Simulation summary

With optB88-vdW, we obtain for a (100) slab of V₄WRu in Cmmm (thickness t = 8.4 Å) a density of states within about 0.2 eV of the Fermi level of 0.946 states/eV per atom.
Calculations on In substituting for Pd in BaLa2PdO5 in P4/mbm (1 in 4) with PBEsol+DMFT yield a largest lasting moment of a d shell in the paramagnet of 0.755 μB and a largest instantaneous moment of a d shell of 0.971 μB.
With HSE06, we obtain for the point defect In_Pt (site 1 of 2) in TiSn₂Pt₂Se₁₀ in P3m1 (on 1 of 6 sublattice sites) (remark: doubtful: it includes the strain energy of another functional's geometry) a substitution energy of 0.40 eV.
With r2SCAN+rVV10, we obtain for the point defect Mn_Cr in Nb₆MoCr in I4/mmm (on 1 of 4 sublattice sites) a substitution energy of -0.35 eV.
Calculations on the (110) surface of ScTiO in P4/nmm (8.9 Å film) with PBEsol yield a work function of 3.13 eV.
With r2SCAN, we obtain for the point defect Co_Cu in stannite copper cadmium tin sulphide in I4̄2m (on 1 of 8 sublattice sites) (remark: doubtful: the moment doesn't fit the electron count, so bands are partly filled on this k-mesh) a net spin moment of the cell of 2.192 μB and a largest spin moment on one atom of 2.117 μB.
Calculations on V₃Rh₅ in Amm2 with PBEsol yield a volume of 13.2 Å³ per atom.
With r2SCAN+rVV10, we obtain for a (311) slab of alpha-elemental chromium (thickness t = 8.9 Å) a theoretical band gap of 0.00 eV. When bulk Cr (Im-3m) is measured, the band gap is 0 eV (a metal, no gap).
Calculations on a (110) slab of PtPdCu₂ in Fm3̄m (thickness t = 6.3 Å) with r2SCAN+SOC yield a work function of 5.20 eV.
With r2SCAN, we obtain for Sc₁₄Hf₁₄Ir₁₉Pd₂ in P1̄ (intermediate pair) a density of states within about 0.4 eV of the Fermi level of 0.341 states/eV per atom.
With r2SCAN+D3(BJ), we obtain for Zr3TiTe12 in Cm a theoretical band gap of 0.00 eV.
Calculations on Mg₂CrMn₃S₈ in R3̄m with r2SCAN yield a density of states within about 0.4 eV of the Fermi level of 0.365 states/eV per atom, a spin polarisation near the Fermi level of 76.36 % and a largest spin moment on one atom of 3.732 μB.